| Formula | Symmetry | Case | Functional | Remark | Result | observed |
|---|---|---|---|---|---|---|
| nitratine (NaNO3) | - | -2% equibiaxial strain in (0001) | PET-MAD-S 1.6 (machine-learned potential) | without LO-TO splitting | highest optical phonon frequency at Γ 1374 1/cm | NaNO3 (R-3c): highest zone-centre phonon 1384 cm⁻¹ (powder, film, micro-Raman) |
| rhombohedral Cu8HfSc3 | R3m | constrained to the Sc3HfIr8 lattice | BLYP | - | computed energy gap 0.0 eV | - |
| monoclinic NiIrGeSi | Pm | - | PET-OMat-S (machine-learned potential) | - | formation energy from the elements -0.4 eV/atom | - |
| monoclinic ordered W0.25Mo0.75Te2 | Pm | +3% (001) biaxial strain, out-of-plane dimension fixed | rev-vdW-DF2 | - | computed energy gap 0.0 eV | - |